First-principles data

| Compound | Symmetry | System | lab value | Functional | Remark | Result |
|---|---|---|---|---|---|---|
| NiMo₂O₆ | P4₂/mnm | j: 0.2, double counting: following, kelvin: 600 | - | PBEsol+DMFT at 600 K with J = 0.2 eV, paramagnetic | - | paramagnet's gap by DMFT 0.0 eV; mass enhancement by DMFT 3.3; electronic heat capacity coefficient γ by DMFT, per formula unit 52.3 mJ/(mol K²); paramagnet's largest lasting local moment along one axis by DMFT 1.3 μB; largest instantaneous local moment along one axis by DMFT 1.58 μB |
| PbMn₄O₅ | R3̄m | - | - | r2SCAN+U | - | net moment 0.0 μB/atom |
| Fe₆O(PO₄)₄(OH)₂·H₂O | C2 | - | - | a study of an altermagnet's splitting in HSE06 (with r2SCAN+U's k-mesh correction) | from a coarse k-mesh | mean altermagnetic splitting in HSE06 0.235 eV |
| ZrSiTe | P3̄m1 | - | ZrSiTe (P4/nmm): volume = 21.58 Å³/atom (diffraction) | r2SCAN+rVV10 | - | volume 23 Å³/atom |
| BaZnNpN3 | P21/m | - | - | DFT (r2SCAN) | - | volume 16 Å³/atom |
| EuSeO3 | Ama2 | - | - | DFT (r2SCAN) | the magnetic order is undecided | net moment 0.0 μB/atom |
| CrMo₂O₈ | C2/m | - | - | r2SCAN+U | - | largest atomic moment 1.65 μB; magnetisation 0.00 T; lead of parallel spins over the best other order -4 meV per magnetic atom |
| CsTlTe | Pnma | - | - | DFT-PBE | - | energy of formation -0.7 eV/atom |
| Cu₆CrO₈Br | Fm3̄m | - | - | DFT (r2SCAN) | - | largest atomic moment 2.07 μB; magnetisation 0.19 T; size of the spin polarisation at Fermi level 32 %; lead of parallel spins over the best other order -30 meV per magnetic atom |
| monoclinic Ag₂CO₃ | - | - | volume = 12.57 Å³/atom (diffraction) | r2SCAN+D4 | - | volume 12 Å³/atom |
| Ag2CuMnO4 | C2/m | - | - | DFT-PBE | - | energy of formation -0.8 eV/atom |
| EuAl₂C₂ | P3̄m1 | - | - | r2SCAN+U | - | energy of the trivalent state above the divalent one 0.30 eV per ion; shrinkage in volume from the divalent to the trivalent state 4.9 % |
| KGd₃S₅ | Cmcm | - | - | DFT-PBE | - | energy of formation -2.0 eV/atom |
| GdThTe6 | Amm2 | - | - | r2SCAN+rVV10 | - | energy of formation -1.1 eV/atom |
| Ba₂ReTcO₆ | Fm3̄m | - | - | hybrid DFT (HSE06) | - | energy of formation -2.2 eV/atom |
| Co₇Zn | Im3̄m | - | - | DFT (r2SCAN) | - | energy of formation 0.0 eV/atom |